First-principles data

Calculations on In1 Sc1 Se4 Zn1 (C2/c, no. 15) with r2SCAN+rVV10 yield a total magnetic moment per atom of 0.0 μ_B/atom. With r²SCAN, we obtain for Mg2InC (P-3) a total magnetic moment per atom of 0.0 μ_B/atom. With r²SCAN, we obtain for C6 Nb5 Zr1 (C2/m, no. 12) a total magnetic moment per atom of 0.0 μ_B/atom. Calculations on Zn3HfO5 (Pc) with r²SCAN yield a total magnetic moment per atom of 0.0 μ_B/atom. With r2SCAN+rVV10, we obtain for Bi2 S6 Sn1 Zr1 (Cm, no. 8) a total magnetic moment per atom of 0.0 μ_B/atom. With r2SCAN+rVV10, we obtain for La1 P2 V1 (F-43m, no. 216) a total magnetic moment per atom of 0.0 μ_B/atom. Calculations on Li3 N2 Ni2 (Pmm2, no. 25) with r²SCAN yield a total magnetic moment per atom of 0.0 μ_B/atom. When Fe2 O4 V1 (cubic inverse spinel, Fd-3m) is measured, the saturation moment per atom is 0.1043 μB (powder, 77 K, magnetometry). With r2SCAN+U, we obtain for Fe2 O4 V1 (Imma, no. 74) a total magnetic moment per atom of 0.1 μ_B/atom. With r2SCAN+rVV10, we obtain for Cl1 Rh1 Se3 Si1 (P2_1/m, no. 11) a total magnetic moment per atom of 0.0 μ_B/atom. With r²SCAN, we obtain for Ca2SiO4 (I-42d) a total magnetic moment per atom of 0.0 μ_B/atom. With r²SCAN, we obtain for C1 N4 V2 (C2/m, no. 12) a total magnetic moment per atom of 0.0 μ_B/atom. Calculations on Ca1 Co1 O2 (P6_3mc, no. 186) with r2SCAN+U yield a total magnetic moment per atom of 0.0 μ_B/atom. Calculations on F5 Na1 V1 (C2/c, no. 15) with r2SCAN+U yield a total magnetic moment per atom of 0.0 μ_B/atom. Calculations on O3 Zn1 Zr1 (Pca2_1, no. 29) with r²SCAN yield a total magnetic moment per atom of 0.0 μ_B/atom. With r2SCAN+rVV10, we obtain for Hf1 La1 O6 Sb1 (Pna2_1, no. 33) a total magnetic moment per atom of 0.0 μ_B/atom. Calculations on Hf1 O6 Ru1 Zn1 (Pna2_1, no. 33) with r²SCAN (remark: the magnetic order is undecided) yield a total magnetic moment per atom of 0.0 μ_B/atom. With r²SCAN, we obtain for Co1 N2 Ti2 (P4/nmm, no. 129) a total magnetic moment per atom of 0.0 μ_B/atom. With r2SCAN+rVV10, we obtain for Ru1 Sb1 Te4 (P2_1/c, no. 14) a total magnetic moment per atom of 0.0 μ_B/atom. Calculations on Mn3SiO8 (Immm) with r2SCAN+U yield a total magnetic moment per atom of 0.0 μ_B/atom. With r2SCAN+rVV10, we obtain for Co1 Te5 Ti2 (P-3m1, no. 164) a total magnetic moment per atom of 0.0 μ_B/atom. Calculations on Bi1 Ga1 O2 (P1, no. 1) with r2SCAN+rVV10 yield a total magnetic moment per atom of 0.0 μ_B/atom. Calculations on TeSO (P1) with r2SCAN+rVV10 yield a total magnetic moment per atom of 0.0 μ_B/atom. Calculations on Al1 O4 V1 (Cmcm, no. 63) with r²SCAN yield a total magnetic moment per atom of 0.0 μ_B/atom. Calculations on Sr2LaO3 (R-3m) with r²SCAN yield a total magnetic moment per atom of 0.0 μ_B/atom. Calculations on BaCuFeO3 (P4/nmm) with r2SCAN+U yield a total magnetic moment per atom of 0.0 μ_B/atom. Calculations on TiVAl4 (P4/nmm) with r²SCAN yield a total magnetic moment per atom of 0.0 μ_B/atom. With r2SCAN+U, we obtain for B2 O5 V2 (P2_1/c, no. 14) a total magnetic moment per atom of 0.0 μ_B/atom. With r²SCAN, we obtain for Mo1 O6 Pd1 Ru1 (P1, no. 1) (remark: the magnetic order is undecided) a total magnetic moment per atom of 0.1 μ_B/atom. With r2SCAN+rVV10, we obtain for PbFCl-type SrIF a total magnetic moment per atom of 0.0 μ_B/atom. With r²SCAN, we obtain for Au2 Mn1 Zr1 (P4/nmm, no. 129) a total magnetic moment per atom of 0.0 μ_B/atom. Calculations on Mg2 O5 Y2 (Pnnm, no. 58) with r²SCAN yield a total magnetic moment per atom of 0.0 μ_B/atom. With r²SCAN, we obtain for Ni4 Pd13 Sn3 (Imma, no. 74) (remark: the magnetic order is undecided) a total magnetic moment per atom of 0.2 μ_B/atom.